Computed values

We ran SCAN+rVV10 on Ga6Al3As5TeSb3 [Cm] (close pair) and found that its calculated gap between filled and empty levels is 0.000 eV.
We ran r2SCAN meta-GGA on the In5Ni2Zr (100) surface [I4/mmm] (6.5 Å film) and found that its surface energy is 1.08 J/m2.
When Rh2CaGe2 [I4/mmm] is calculated with PBEsol+DMFT, the largest lasting moment of a d shell in the paramagnet is 0.047 μB, the largest instantaneous moment of a d shell is 1.160 μB and the mass enhancement of the quasiparticles is 1.057.
We ran HSE06 hybrid DFT on the ZnKSb (11-20) surface [P6_3/mmc] (9.0 Å film) and found that its electron affinity is 2.50 eV.
We ran r2SCAN meta-GGA on ScGeTaO6 [P4_2nm] and found that its energy of formation is -2.87 eV/atom.
We ran DFT-LDA on Cu_Pb (site 2 of 2) in red lead (Pb3O4) [Pbam] (1 in 12) (remark: doubtful: it includes the strain energy of another functional's geometry) and found that its substitution energy is 1.94 eV.
When F substituting for O (site 3 of 3) in CaLa2ZrO6 [P21/c] (1 in 24) is calculated with mBEEF, the net spin moment of the cell is 1 μB and the largest spin moment on one atom is 0.436 μB.
We ran M06-SX on Bi2AuK2Rb3 [R-3m] and found that its calculated widest gap near the Fermi level is 0.724 eV and its calculated gap between filled and empty levels is 0.724 eV.
We ran r2SCAN+D3(BJ) on Sn_Bi (site 1 of 4) in bismuth monobromide (BiBr) [P-1] (1 in 16) and found that its lattice constant a is 4.251 Å, its lattice constant b is 7.041 Å, its lattice constant c is 19.55 Å, its mean distance from the doped site to its 5 nearest neighbours is 2.943 Å and its change in volume per atom is -0.773 %.
We ran HSE06 hybrid DFT on the VPbAsO6 (11-20) surface [P312] (5.0 Å film) and found that its calculated smallest direct gap is 4.124 eV.
When a neutral Ir vacancy in MgIrCu2 [P4/mmm] (32-atom cell) is calculated with r2SCAN meta-GGA, the mean outward shift of the defect site's first shell of neighbours is -0.012 Å and the largest shift of a host atom is 0.078 Å.
We ran OFR2 on Mg_Nb in Cr3Si-type Nb3Si (1 in 24) and found that its density of states within about 0.4 eV of the Fermi level is 0.910 states/eV per atom.
We ran HSEsol on the Mo2BaF8 (010) surface [Immm] (4.2 Å film) (remark: not the ground state) and found that its largest spin moment on one atom is 1.947 μB.
We ran HSE06 hybrid DFT on neutral Ar_i in AlYSi [I4_1md] (30-atom cell) and found that its density of states within about 0.4 eV of the Fermi level is 0.278 states/eV per atom.
When ordered InSbSe0.75S0.25 [Cm] is calculated with rev-vdW-DF2, the hole mass (harmonic mean over directions) is 0.548 m_e and the energy of mixing from InSbSe and InSbS in the Pm structure is -0.762 meV/atom.
We ran HSE06 hybrid DFT on nickel oxide (NiO) [P4_2/mmc] and found that its volume is 9.7 Å³/atom. When NiO (Fm-3m) is measured, the volume is 9.12 Å³/atom (diffraction).
We ran r2SCAN meta-GGA on Ni6Fe3Mn [P2_1/m] and found that its density of states within about 0.4 eV of the Fermi level is 0.611 states/eV per atom, its spin polarisation near the Fermi level is -47.60 % and its largest spin moment on one atom is 3.624 μB.
When ordered Ba0.5Sr0.5Co2P4 [P4/mmm] is calculated with r2SCAN meta-GGA, the density of states within about 0.4 eV of the Fermi level is 0.555 states/eV per atom and the energy of mixing from BaCo2P4 and SrCo2P4 in the I4/mmm structure is 4.950 meV/atom.
When the RhSrBaGe (11-20) surface [R3m] (6.5 Å film) is calculated with PET-MAD-S 1.6 (machine-learned potential), the surface energy is 0.64 J/m2.
When neutral Ag_Au (site 4 of 5) in AlAgAu14 [P4/mmm] (32-atom cell, from the pure elements) is calculated with TM (remark: doubtful: it includes the strain energy of another functional's geometry), the defect formation energy is -0.03 eV.
When Cr substituting for Nb in HfNb2AlC2 [P63/mmc] (25% Cr) is calculated with r2SCAN+rVV10, the density of states within about 0.4 eV of the Fermi level is 0.301 states/eV per atom, the spin polarisation near the Fermi level is 20.93 %, the net spin moment of the cell is 2.535 μB and the largest spin moment on one atom is 2.281 μB.
We ran r2SCAN+D3(BJ) on In4PAs2Sb [I-42m] (remark: doubtful: the gap is so narrow that the bands may be inverted) and found that its mean electron mass is 0.02 m_e.
When the Sn2BaGe2 (100) surface [I4/mmm] (9.8 Å film) is calculated with HSEsol, the calculated band gap is 0.00 eV.
We ran DFT (PBEsol) on the Sn3Ba (0001) surface [P6_3/mmc] (8.1 Å film) and found that its work function is 3.57 eV.
We ran HSE06 hybrid DFT on a (111) slab of cesium hexachlorocerate(IV) (Cs2CeCl6) [Fm-3m] (6.1 Å film) and found that its electron affinity is 4.41 eV.
We ran MS2 on Mo2Nb2O11 [R-3m] and found that its mean electron mass is 0.67 m_e.
When the ordered Cd0.75Hg0.25Se0.25Te0.75 (010) surface [Cm] (11.3 Å film) is calculated with HISS, the calculated band gap is 1.94 eV.
We ran EAM (force field) on Ni5Pt4 [I4/mmm] and found that its bulk modulus is 205 GPa.
We ran SOGGA on the MnSrCs2Br6 (10-10) surface [P-3m1] (6.7 Å film) (remark: doubtful: it includes the strain energy of another functional's geometry) and found that its surface energy is 0.07 J/m2.
We ran r2SCAN meta-GGA on Nb3K2RbO9 [P3m1] and found that its volume is 13.2 Å³/atom.
When In_Cd (site 1 of 2) in ordered Cd0.5Zn0.5S0.75Se0.25 [R3m] (1 in 8) is calculated with r2SCAN meta-GGA, the lattice constant a is 4.030 Å, the lattice constant c is 40.08 Å, the mean distance from the doped site to its 4 nearest neighbours is 2.560 Å and the change in volume per atom is 1.165 %.
When Pd_Au in CuAu [Pmma] (1 in 16) is calculated with HSE06 hybrid DFT, the substitution energy is -0.43 eV.